DFT results

formula  symmetry  system  method  remark  result  lab value
Cd2Sc2InGaO8  C2/m  -3% biaxial strain in the (010) plane, other dimensions held  GGA-PBE  -  hole mass (harmonic mean over directions) 1.461 m_e; energy relative to the unstrained cell 25.85 meV/atom; mean in-plane stress, positive in tension -10.60 GPa  -
SnSi3O8  P3, trigonal  (0001) in-plane biaxial strain of -1.5%  HSE06@PBE  -  theoretical band gap 5.33 eV  -
La2SbO2  I4/mmm, tetragonal  -  r²SCAN  -  density 6.229 g/cm³; mean distance to the nearest neighbour 2.626 Å; lattice constant a 4.049 Å; lattice constant c 14.04 Å; mean distance from the Sb site to its 20 nearest neighbours 3.895 Å  a = 4.067, c = 13.705 Å (anti-ThCr2Si2 type tetragonal, powder)
Hg2AsI  R-3m, rhombohedral  -  PET-MAD-S 1.6 (machine-learned potential)  -  bulk modulus 43 GPa  -
cubic Sn3Y  -  -  GGA-PBEsol  -  volume 25.1 Å³/atom  -
chalcopyrite silver gallium selenide  -  -  PBEsol+D3(BJ)  -  volume 23.7 Å³/atom  volume 24.42 Å³/atom (diffraction)
NbTaHfC3  P3m1, trigonal  -  r2SCAN+rVV10  doubtful: it includes the strain energy of another functional's geometry  energy of formation -0.88 eV/atom  -
AlB2As3  Amm2, orthorhombic  -  rVV10  -  energy of formation 0.38 eV/atom  -
B2 PtTi  Pm-3m, cubic  -  DFT-LDA  -  density of states within about 0.2 eV of the Fermi level 1.332 states/eV per atom; mean Fermi velocity 4.165 10⁵ m/s  -
MoCr2O9  Cmmm, orthorhombic  at 5 GPa  optB88-vdW  doubtful  density of states within about 0.4 eV of the Fermi level 0.357 states/eV per atom  -
MnZn3  Pm-3m  -  SevenNet-l3i5 (machine-learned potential)  not the ground state  bulk modulus 101 GPa  -
Ca2ScTaO6  Pmm2  -  DFT-LDA  -  volume 12.5 Å³/atom  -
γ-HMnO2  -  at 8 GPa  r²SCAN  -  volume 7.9 Å³/atom  HMnO2 (P21/c) at ambient pressure: volume 8.45 Å³/atom (diffraction)
alpha-CsCl  Pm-3m  -0.75% biaxial strain in the (110) plane  HSE06@PBE  -  theoretical band gap 6.30 eV  unstrained CsCl (Pm-3m): band gap 8.3 eV
Pb5C3Ge2  P3m1, trigonal  at 4.5 GPa  GGA-PBEsol  -  volume 21.2 Å³/atom  -
Ge2HfN4  Pm  +1.5% biaxial strain in the (010) plane  HSE06@PBE  -  theoretical band gap 2.62 eV  -
Sn2S2SeTe  -  two-dimensional (2D) nanosheet  GGA-PBEsol  doubtful  work function 4.91 eV  -
ScAgCdAl  F-43m  -  DFT-LDA  -  volume 17.6 Å³/atom  -
MgZnIn4N4F4  F-43m  -  GGA-PBE  -  volume 14.9 Å³/atom  -
SrCu2Sb2  P-3m1  -  GGA-PBE  -  theoretical band gap 0.00 eV  SrCu2Sb2 (P4/nmm): band gap 0 eV (a metal, no gap)
ZnHgS2  P3m1, trigonal  -  PET-MAD-S 1.6 (machine-learned potential)  without LO-TO splitting  top optical phonon 323 cm-1  -
CdSnSb2  I-42d  -  PBE+SOC  -  theoretical band gap 0.00 eV  -
Rh2O3(II)-type gallium oxide  -  -  HSE06@PBE  -  theoretical band gap 3.71 eV  Ga2O3 (C2/m): band gap 4.66 eV
ZrSi5C3Ge3  P3m1  -  GGA-PBE  -  volume 15.2 Å³/atom  -